In the lab, TiSi (Pnma) shows a = 6.55, b = 3.64, c = 4.99 Å (published cell of synthetic TiSi, on the paper's own axes) and a density of 4.34 g/cm³ (orthorhombic, printed as specific gravity). PBE predicts that FeB-type TiSi [Pnma] has a lattice constant a of 6.532 Å, a unit cell dimension b of 3.647 Å, a c-axis lattice parameter of 5.007 Å, a density ρ of 4.229 g/cc, a nearest-neighbor distance averaged over all atoms of 2.487 Å and a minimum distance between any two atoms of 2.406 Å.

rev-vdW-DF2 gives Cr2SeTe [P4mm] a lattice constant a of 3.552 Å, a c-axis lattice parameter of 6.402 Å, a density ρ of 6.384 g/cc, a nearest-neighbor distance averaged over all atoms of 2.473 Å and an avg. interlayer spacing of 6.402 Å.

PBEsol predicts that InGaAl4N6 [Cm, No. 8] has a lattice constant a of 11.74 Å, a unit cell dimension b of 3.183 Å, a c-axis lattice parameter of 7.567 Å, a density ρ of 4.575 g/cc, a nearest-neighbor distance averaged over all atoms of 1.910 Å and a conventional-cell β of 104.9 °.

PBEsol gives a film, in (110) orientation, of ScVSi4 (about 8 Å thick (on the ordered crystal's own axes)) a lattice constant a of 4.763 Å, a unit cell dimension b of 8.563 Å, a nearest-neighbor distance averaged over all atoms of 2.471 Å and a vertical height h between the lowest and highest atoms of 7.036 Å.

Measurements on AgReO4 (I41/a) find a = 5.35 Å (scheelite type). r2SCAN gives AgReO4 [I41/a] a lattice constant a of 5.360 Å and a c-axis lattice parameter of 11.57 Å.

Measurements on AlTaO4 (alumotantite, Pbcn) find a density of 7.47 g/cm³. PBE predicts that aluminum tantalate [Cmc21, No. 36] has a lattice constant a of 3.629 Å, a unit cell dimension b of 16.12 Å, a c-axis lattice parameter of 5.025 Å, a density ρ of 6.146 g/cc, a nearest-neighbor distance averaged over all atoms of 1.849 Å and a mean interatomic distance between tantalum and its 5 nearest neighbouring atoms of 1.958 Å.

PBEsol gives TiWNi2 [P4/mmm, No. 123] a lattice constant a of 2.632 Å, a c-axis lattice parameter of 7.420 Å, a density ρ of 11.27 g/cc, a nearest-neighbor distance averaged over all atoms of 2.624 Å and a minimum distance between any two atoms of 2.621 Å.

PBEsol gives a zinc-on-tin substitution (Zn_Sn) in LiCdSn [P63/mmc, No. 194] (25% Zn) a lattice constant a of 4.718 Å, an average nearest-neighbor distance at the 3-coordinate dopant site of 2.724 Å and a change in average atomic volume of -3.850 %.